At the PET-OMAD-S (machine-learned potential) level, orthorhombic C$_3$N$_4$Nb$_5$V$_2$ in Imm2 shows a ΔE$_f$ of -0.9 eV per atom.
At the PBE level, tetragonal NiRu in P4/mmm shows a mean atomic volume of 12 A^3/atom.
At the PBE+U level, BeGdZn12 in Fm-3c shows a largest on-site spin moment of 6.950 Bohr magnetons.
According to PET-OMat-S (machine-learned potential), Sn2Si3 in R-3m (remark: without LO-TO splitting) has a top zone-centre optical mode of 454 1/cm.
According to AM05, orthorhombic BaO$_6$SrZr$_2$ in Amm2 (under uniaxial strain of +2.4% in the [001] direction) has a theoretical VBM–CBM gap of 3.2 eV.
According to PBE, hexagonal CoCu$_2$In$_2$Ni in P-6m2 (fixed NiAgCu$_2$In$_2$ cell) has a mean nearest-neighbour (NN) spacing of 2.654 angstrom and an average Co-site bond length (11 nearest neighbors) of 2.826 angstrom.
Experiment gives KSrCO3F (P-6m2) a size of the birefringence of 0.1049 (at 1064 nm, refractive indices measured at five wavelengths). At the PBE level, KSrCO3F in P-6m2 shows a lowest optical phonon frequency at Γ (imaginary shown as negative) of 67.86 1/cm, an average high-frequency dielectric constant of 2.309, a long-wavelength index of refraction (isotropic average) of 1.519 and a Δn (n$_e$ − n$_o$) of -0.118.
According to r2SCAN, cubic perovskite O$_3$PbTi (Pm-3m starting model) has a theoretical VBM–CBM gap of 1.9 eV.
At the LDA level, hexagonal AgAsCa in P6$_3$/mmc (remark: doubtful: it includes the strain energy of another functional's geometry) shows a ΔE$_f$ of -0.8 eV per atom.
At the rSCAN level, tetragonal Co$_5$Ni$_2$Pt$_3$ in P4/mmm (remark: doubtful: it includes the strain energy of another functional's geometry) shows a ΔE$_f$ of 0.0 eV per atom.
According to LAK, TiWC2 in Pmm2 has an electronic DOS in a window of about ±0.2 eV centered on the Fermi energy of 0.665 states/eV per atom and an average Fermi velocity of 2.849 10⁵ m/s.
According to PBE, ZnTe in F-43m (+0.75% biaxial strain in the (001) plane) has a strain-induced change in total energy of 0.335 meV atom⁻¹ and a mean in-plane stress (negative in compression) of 0.459 GPa.
According to PBE, orthorhombic Al$_3$As$_2$BSb$_2$ in Pmm2 has a Debye temperature derived from elastic moduli of 338.8 K.
According to LDA, cubic AlCMn$_3$ in Pm-3m (remark: doubtful: it includes the strain energy of another functional's geometry) has a ΔE$_f$ of 0.0 eV per atom.
At the PBE+D3(BJ) level, monoclinic MoReS$_2$Se$_2$ in Pm shows a cell length a of 5.619 angstrom, a unit-cell edge length b of 3.147 angstrom, a c of 12.55 angstrom, a mass density of 7.550 g/cc, a mean nearest-neighbour (NN) spacing of 2.432 angstrom and a lattice angle β of the conventional cell of 91.16 degrees.
According to PBE, orthorhombic C$_3$Si$_2$Sn in Imm2 (fixed GeSi$_2$C$_3$ cell) has an electronic DOS in a window of about ±0.2 eV centered on the Fermi energy of 0.267 states/eV per atom.